DFT results

- rutile GeO2 [P42/mnm], -1.2% biaxial strain in the (001) plane: PBEsol (remark: without LO-TO splitting) maximum zone-center phonon frequency (no LO-TO splitting) 840 cm^-1 [measured: unstrained GeO2 (rutile-type, P42/mnm): highest zone-centre phonon = 873 cm⁻¹ (300 K, micro-Raman spectroscopy)]